Simulation summary

Within PBEsol, Fe3 Ga1 Ge2 (#191) is found to have a magnetic moment of 0.7 μB per atom.

Within MS-B86bl, Ir1 Ti5 (#12) (remark: doubtful: it includes the strain energy of another functional's geometry) is found to have a formation energy of -0.3 eV per atom.

Within r²SCAN+rVV10, Cd2 Ni3 Pd3 (#47) is found to have a volume of 14 Å³ per atom.

Within OFR2, Cu3 S4 Sb1 (#38) (Ima2 order) (remark: doubtful: a label or description may not fit the structure that was computed) is found to have a density of states within about 0.4 eV of the Fermi level of 0.540 states/eV per atom.

Within PBEsol, Al1 Ga4 In3 P8 (#6) (+4.5% shear strain between [100] and [010]) is found to have a hole mass (harmonic mean over directions) of 0.199 m_e, an energy relative to the unstrained cell of 4.014 meV/atom and a shear stress of 1.294 GPa.

B4 Mo1 Nb1 Re1 V1 (#38) was studied in LAK, where its density of states within about 0.4 eV of the Fermi level equals 0.400 states/eV per atom.

Fe4PtNi (P6/mmm) (+2% biaxial strain in the (0001) plane) was studied in EAM (force field), where its volume equals 12 Å³ per atom.

When unstrained SrTiO3 (I4/mcm) is measured, the volume is 11.84 Å³/atom (diffraction). tetragonal SrTiO3 (I4/mcm) (-0.75% biaxial strain in the (110) plane) was studied in r2SCAN, where its volume equals 12 Å³ per atom.

Cd1 Ga1 Mg1 Ti1 (#47) (on the lattice of MgTiZnGa) was studied in PBEsol, where its mean distance to the nearest neighbour equals 2.755 Å and its mean distance from the Cd site to its 12 nearest neighbours equals 2.818 Å.

Within LDA, Pb1 Si4 (#44) (remark: doubtful: it includes the strain energy of another functional's geometry) is found to have a formation energy of 0.2 eV per atom.

Ba1 Cu1 O1 S1 (#47) was studied in PBEsol, where its volume equals 20 Å³ per atom.

Al1 Mg2 Pd1 (#194) was studied in EAM (force field), where its volume equals 20 Å³ per atom.

Within PET-OMAD-S+D3(BJ) (machine-learned potential), As1 Sb1 Se4 (#2) is found to have a lowest optical phonon at the zone centre (negative if imaginary) of 51.10 cm⁻¹.

Within SCAN+rVV10, Mg1 Si2 Sr1 Zn1 (#82) is found to have a density of states within about 0.4 eV of the Fermi level of 0.220 states/eV per atom.

Within PET-OMat-S (machine-learned potential), Pd5 Re1 (#65) (-2.4% biaxial strain in the (001) plane) is found to have a volume of 15 Å³ per atom.

Within LDA, CaZnBiSb (I4/mmm) is found to have a density of states within about 0.2 eV of the Fermi level of 0.177 states/eV per atom.